Calculated properties

Calculations on L21 AlCo2Mn with r2SCAN meta-GGA yield a unit cell dimension a of 5.661 Å, a calculated density of 7.313 g cm⁻³ and an avg. NN distance r_NN of 2.451 Å. Experimentally, it has a = 5.749 Å.
Calculations on MnCaCl4 (P2/m) with HSE06 hybrid DFT yield a calculated energy band gap of 5.00 eV.
With rev-vdW-DF2, we obtain for Sc2YSi4 (Immm) a DOS near E_F (about ±0.2 eV) of 0.328 states/eV per atom.
With OFR2, we obtain for L10 PtCo (-2.25% (001) biaxial strain) a calculated energy band gap of 0.00 eV. When unstrained PtCo (phase not stated) is measured, the band gap is 0 eV (metallic, no gap).
With DFT (PBEsol), we obtain for Sn2Ga3PdMg3 (P-62m) a unit cell dimension a of 7.197 Å, a c-axis lattice parameter of 4.012 Å, a calculated density of 5.775 g cm⁻³ and an avg. NN distance r_NN of 2.683 Å.
Calculations on ScBa2Se4 (I4/mmm) with DFT-LDA (remark: doubtful: the average over energy may be far from the value at the Fermi level itself, and can even change the other way) yield a DOS near E_F (about ±0.2 eV) of 1.027 states/eV per atom.
With optPBE-vdW, we obtain for Pt5Ag3 (Amm2) (+1% biaxial strain in the (001) plane) a DOS near E_F (about ±0.2 eV) of 0.825 states/eV per atom.
With HSE06 hybrid DFT, we obtain for PbAu3La4 (Pmm2) a Debye temperature from elastic constants of 132.8 K.